DFT results

Task: estimate the hybrid DFT (HSE06) result for a Cr substitutional on In (CrIn) in In2S3 in R-3c, #167 (substitution level 1/12).
Answer: calculated widest gap near the Fermi level 1.714 eV, calculated gap between filled and empty levels 1.714 eV, net spin moment of the cell 3 μB and largest spin moment on one atom 3.063 μB
Measurements on undoped In2S3 (beta, tetragonal, I41/amd) find a band gap of 2.0 eV (single crystal, optical absorption).

Task: estimate the r²SCAN+D3(BJ)-ATM result for a Na substitutional on Lu (Na_Lu) in zircon LuVO4 (substitution level 1/6).
Answer: calculated widest gap near the Fermi level 3.186 eV and calculated gap between filled and empty levels 0.000 eV
As measured, undoped LuVO4 (I41/amd) has a band gap of 3.8 eV (single crystal).